crystal  symmetry  system  functional  remark  calculated band gap [eV]  measured
Pt2GeP2S  P21  -  HSE  -  1.4  -
Ag2HgSiTe4  Pc  -  HSE  -  1.1  -
Hg2Cu2AsI3  P-4m2, no. 115  -  HSE  -  0.9  -
LiSiB6  Cmce  start: r²SCAN  GW (G₀W₀@r2SCAN)  -  2.5  -
bromellite (beryllium oxide)  -  -  HSE  -  9.6  band gap = 10.6 eV (wurtzite)
ZnNa4O3  Cc, no. 9  -  r²SCAN  -  1.8  -
WTiO5  P21/c, no. 14  -  r2SCAN+U  -  2.9  -
Cd7In6Si4As16  I-43m  -  HSE  -  0.0  -
Bi2GeSe4  Cm, no. 8  -  r2SCAN+D4  -  0.8  -
LuAgMgTe3  R3m  -  HSE  -  2.0  -
ZnIn2SnP4  I-42m  -  DD-r2SCANH with spin-orbit coupling  -  1.6  -
LaYO2(O2)  Cm  -  HSE  -  5.5  -
Al2SiO5  Pnnm  -  HSE  -  6.9  band gap = 9.2 eV (andalusite, 300 K, normal-incidence specular reflectance)
CdSc2O4  Pnma  -  r²SCAN  -  3.4  -
PrK2SbS4  P2/c, no. 13  -  HSE  4f levels left out  1.8  -
HgAg3PO4  P2, no. 3  -  HSEsol  -  0.1  -
Sr3As4  Fdd2  -  G0W0 with spin-orbit coupling  -  1.3  -
ordered Ir2Te0.5Se2.5  P21212, no. 18  -  HSE  -  0.7  -
Sn2ZrO6  P42/mnm, no. 136  -  HSE  -  4.3  -
Y3CaO2N2  R-3m, no. 166  -  r²SCAN  -  0.0  -
TlPa2C  R-3m, no. 166  -  r²SCAN  -  0.0  -
BeGeB2P4  I-4  -  evGW0  -  1.4  -
CsTaO3 (cesium tantalate)  Pbcm, no. 57  -  PBE0  -  6.5  -
Sr3TeO6 (strontium orthotellurate)  P-1, no. 2  -  HSE  -  5.1  -
BeGa2S4  I-4  -  HSE  -  3.9  -
Li2O2 (lithium peroxide)  C2/m, no. 12  -  HSE  -  4.9  Li2O2 (P63/mmc): optical gap = 3.0 eV (powder, 295 K, UV/Vis diffuse reflectance)
BeZnSe2  I-42d, no. 122  -  DD-r2SCANH with spin-orbit coupling  -  3.9  -
rhombohedral perovskite lanthanum aluminate  -  -  r2SCANh  -  5.2  band gap = 5.6 eV (perovskite)
Mg2IrAg  P63/mmc  -  r²SCAN  -  0.0  -
MoIn2N4  Fd-3m, no. 227  -  r2SCAN+rVV10  -  1.5  -
(NO)(PF6) (nitrosonium hexafluorophosphate)  P1, no. 1  -  HSE06+D3  -  4.7  -
As2O5  P41212  -  HSE  -  3.7  -